layered lithium cobalt dioxide; r2SCAN+U, at 300 K with vibrations; cell volume per atom 8.1 Å^3/atom; vs measured: volume = 8.04 Å³/atom (298 K, diffraction)
beta-selenium(IV) chloride; optB88-vdW; cell volume per atom 26.6 Å^3/atom; vs measured: volume = 27.18 Å³/atom (diffraction)
A-type Pr2O3 in P-3m1; HSEsol; cell volume per atom 15.5 Å^3/atom; vs measured: Pr2O3 (P321): volume = 15.40 Å³/atom (diffraction)
ZrSeS in P3m1; revPBE (remark: it relaxed far from the starting structure); cell volume per atom 35.9 Å^3/atom
Mn3B4 in Immm; r2SCAN0; cell volume per atom 9.8 Å^3/atom; vs measured: volume = 8.24 Å³/atom (diffraction)
C11b tungsten silicide; SCAN; cell volume per atom 13.3 Å^3/atom; vs measured: volume = 13.48 Å³/atom (diffraction)
HfAg in P4/nmm; r2SCAN+D3; cell volume per atom 19.0 Å^3/atom
hexagonal WC in P-6m2; PBE+D3; cell volume per atom 10.3 Å^3/atom; vs measured: volume = 10.38 Å³/atom (diffraction)
LaAu in Pnma, orthorhombic; revTPSS; cell volume per atom 26.9 Å^3/atom
defect chalcopyrite mercury indium selenide; HSE06+D3; cell volume per atom 27.5 Å^3/atom; vs measured: volume = 28.00 Å³/atom (diffraction)
pyrochlore Sn₂Ta₂O₇; rev-vdW-DF2; cell volume per atom 13.8 Å^3/atom; vs measured: volume = 13.08 Å³/atom (diffraction)
B2 ScCu in Pm-3m; r²SCAN; cell volume per atom 16.9 Å^3/atom; vs measured: volume = 17.26 Å³/atom (diffraction)
BaLa₂In₂Se₇ in Pbam, orthorhombic; rVV10; cell volume per atom 28.7 Å^3/atom
Li₂ZnSnSe₄ in Pc, monoclinic; vdW-DF2; cell volume per atom 27.1 Å^3/atom; vs measured: volume = 24.45 Å³/atom (296 K, diffraction)
chromium aluminium carbide MAX phase in P6₃/mmc, hexagonal; r2SCAN, at 300 K with vibrations; cell volume per atom 11.4 Å^3/atom
cubic Laves phase GdIr₂; BEEF-vdW; cell volume per atom 18.6 Å^3/atom; vs measured: volume = 17.93 Å³/atom (diffraction)
trinickel disulphide in R32, rhombohedral; revPBE+D3 (remark: D3 may have made this false); cell volume per atom 12.8 Å^3/atom; vs measured: volume = 13.60 Å³/atom (diffraction)
indium monophosphide; r2SCAN+D3; cell volume per atom 25.4 Å^3/atom; vs measured: volume = 25.41 Å³/atom (diffraction)
AuI in P42/ncm; r2SCAN0; cell volume per atom 36.0 Å^3/atom; vs measured: volume = 32.48 Å³/atom (diffraction)
AgVO2(IO3)2 in Pccn; r2SCAN0; cell volume per atom 14.0 Å^3/atom
α-chromium sesquioxide; rev-vdW-DF2; cell volume per atom 9.5 Å^3/atom; vs measured: volume = 9.64 Å³/atom (diffraction)
Ti₂Ag in I4/mmm, tetragonal; optB88-vdW; cell volume per atom 17.1 Å^3/atom
melilite-type Sr₂CdGe₂OS₆; GGA-PBE; cell volume per atom 24.9 Å^3/atom
rock-salt KBr in Fm-3m; r2SCAN+D3; cell volume per atom 35.1 Å^3/atom; vs measured: volume = 35.69 Å³/atom (diffraction)
α-moly disilicide in I4/mmm, tetragonal; revPBE; cell volume per atom 13.7 Å^3/atom; vs measured: volume = 13.42 Å³/atom (diffraction)
Lu₅In₃ in P6₃/mcm, hexagonal; r²SCAN; cell volume per atom 26.8 Å^3/atom
dicopper antimonide in P4/nmm, tetragonal; LAK; cell volume per atom 17.2 Å^3/atom; vs measured: volume = 16.28 Å³/atom (diffraction)
BaCu2GeS4 in P3121; vdW-DF3-opt2; cell volume per atom 21.5 Å^3/atom; vs measured: BaCu2GeS4 (P31): volume = 21.65 Å³/atom (diffraction)
calcite calcium carbonate; r2SCAN+D4; cell volume per atom 12.2 Å^3/atom; vs measured: volume = 12.22 Å³/atom (diffraction)
CsCl-type ScAg; r²SCAN; cell volume per atom 19.9 Å^3/atom; vs measured: volume = 19.86 Å³/atom (diffraction)
cubic europous fluoride; HSE06+D3; cell volume per atom 16.3 Å^3/atom; vs measured: volume = 16.23 Å³/atom (diffraction)
rhombohedral CsGeCl3 in R3m; r2SCAN+D3; cell volume per atom 31.3 Å^3/atom